Simulation summary

Compound & Space group & Method & Remark & Highest optical phonon frequency at Γ [cm⁻¹] & lab value \\
\hline
NiAs-type MnAs & - & r2SCAN meta-GGA & without LO-TO splitting & 269 & - \\
Ta₂Rh₂GaSb & I-42d & r2SCAN meta-GGA & without LO-TO splitting & 244 & - \\
SrMn(PO4)2 & P-3 & r2SCAN+U & without LO-TO splitting & 1158 & - \\
pilsenite (Bi₄Te₃) & R-3m & r2SCAN+rVV10 & without LO-TO splitting & 138 & Bi4Te3 (R-3m): highest zone-centre phonon 132.2 cm⁻¹ (film, 50 nm, Raman) \\
GeP & R-3m & r2SCAN+rVV10 & without LO-TO splitting & 379 & GeP (C2/m): highest zone-centre phonon 375 cm⁻¹ (single crystal, polarised Raman) \\
Ni(SO4)2 & C2/m & r2SCAN+U+rVV10 & without LO-TO splitting & 1263 & - \\
InMoO4F & C2/m & r2SCAN meta-GGA & without LO-TO splitting & 993 & - \\
γ′-TaCo₃ & - & r2SCAN meta-GGA & without LO-TO splitting & 264 & - \\